Computed values

formula, symmetry, case, functional, remark, result, observed
YWN3, R3c, at 600 K, r²SCAN, -, lattice component of thermal conductivity (κl) 4.0 W/m-K; lattice thermal conductivity without isotope scattering 4.0 W/m-K; lattice thermal conductivity of a polycrystal with 100 nm grains 3.2 W/m-K; lattice thermal diffusivity αL 1.3 mm²/s; CV per unit volume 3.10 MJ/(m³ K); anharmonic phonon linewidth as a percentage of phonon frequency (weighted by heat capacity) 4.9, -
pyrite-type SnO2, Pa-3, electrons, HSE06+SOC, -, S at carrier concentration 1e+18 cm⁻³ and T = 900 K -427 uV/K; S at carrier concentration 1e+19 cm⁻³ and T = 900 K -235 uV/K; S at carrier concentration 1e+20 cm⁻³ and T = 900 K -84 uV/K, -
ordered AgGaTe1.5Se0.5, C2, conduction electrons, HSE06+SOC, -, S at carrier concentration 1e+18 cm⁻³ and T = 900 K -362 uV/K; S at carrier concentration 1e+19 cm⁻³ and T = 900 K -182 uV/K; S at carrier concentration 1e+20 cm⁻³ and T = 900 K -89 uV/K, -
β-selenium(IV) oxide, Pmc2_1, -, r2SCAN+rVV10, -, pressure shift rate of the highest-frequency vibrational mode -3.1 cm-1/GPa; mode Grüneisen parameter γ of the highest optical phonon -0.09; minimum mode Grüneisen parameter for frequencies at or above 50 cm-1 -0.12; volumetric elastic modulus 27 GPa, -
Mn2VGa, Fm-3m, -, r²SCAN, -, pressure shift rate of the highest-frequency vibrational mode 3.3 cm-1/GPa; mode Grüneisen parameter γ of the highest optical phonon 1.37; minimum mode Grüneisen parameter for frequencies at or above 50 cm-1 1.37; volumetric elastic modulus 103 GPa, -
K2ZnSb(SH)S3, P-1, -, r²SCAN, -, total (electronic + ionic) dielectric constant 8.2, -
ScNbO4, C2/m, -, r²SCAN, -, vib. free energy (50 K) 70 meV atom⁻¹; vib. free energy (100 K) 69 meV atom⁻¹; vib. free energy (200 K) 61 meV atom⁻¹; vib. free energy (298 K) 47 meV atom⁻¹; vib. free energy (600 K) -35 meV atom⁻¹; vib. free energy (1000 K) -197 meV atom⁻¹, -
BaHf(BO3)2, R-3c, -, r²SCAN, -, a-axis thermal pressure coefficient at 300 K 1.8 MPa/K; b-axis thermal pressure coefficient at 300 K 1.8 MPa/K; thermal pressure slope ∂Pth/∂T along c at 300 K 1.1 MPa/K, -
CaNi3(P2O7)2, P21/c, at 300 K, r2SCAN+U, -, lattice contribution to the thermal conductivity parallel to a 3.2 W/m-K; lattice thermal conductivity along the b axis 3.1 W/m-K; c-axis phonon thermal conductivity kph 3.4 W/m-K, -
Ba3NiON2, P4/mmm, -, r²SCAN, -, Ni–N nearest-neighbor distance 1.74 Å; Ba–O nearest-neighbor distance 2.69 Å; Ba–N nearest-neighbor distance 2.84 Å, -
Mg2Al2Se5, P-3m1, calculated at 600 K, r2SCAN+rVV10, -, 50% thermal conductivity accumulation frequency at 100 nm grain size 73 1/cm; 90% thermal conductivity accumulation frequency at 100 nm grain size 124 1/cm, -
BaAg2SiSe2S2, C2, -, r2SCAN+rVV10 and r2SCAN, signs depend on the cell's orientation, piezoelectric modulus d14 1.6 pC/N; piezoelectric modulus d16 -15.3 pC/N; piezoelectric modulus d21 -2.5 pC/N; piezoelectric modulus d22 -0.7 pC/N; piezoelectric modulus d23 -0.4 pC/N; piezoelectric modulus d25 -1.3 pC/N, -
MgAl2TeS6, C2/c, -, r²SCAN, -, highest phonon frequency ω_max 512 1/cm; highest LO phonon frequency at Γ 512 1/cm; ⟨ωph⟩ 242 1/cm; θD (from mean phonon frequency) 463 K; largest phonon band gap 0 1/cm; vibrational energy at 0 K 44.9 meV atom⁻¹, -
Ca2ScTaO6, P2_1/m, -, r²SCAN, -, root mean square displacement (RMSD) of Ca along the crystallographic a axis at 298 K 0.083 Å; r.m.s. amplitude of vibration of calcium parallel to the b axis at 298 K 0.089 Å; root-mean-square displacement of calcium along the c axis at 298 K 0.080 Å; root mean square displacement (RMSD) of Sc along the crystallographic a axis at 298 K 0.064 Å; r.m.s. amplitude of vibration of scandium parallel to the b axis at 298 K 0.060 Å; root-mean-square displacement of scandium along the c axis at 298 K 0.064 Å, -
cubic BAs, F-43m, -, r²SCAN, without LO-TO splitting, top zone-centre optical mode 698 1/cm, "highest zone-centre phonon 698 cm⁻¹ (zinc blende, single crystal, 294 K, Raman spectroscopy)"
BaB4S7, Pmn2_1, -, r²SCAN, -, calculated band gap of the nonpolar reference structure 1.81 eV, -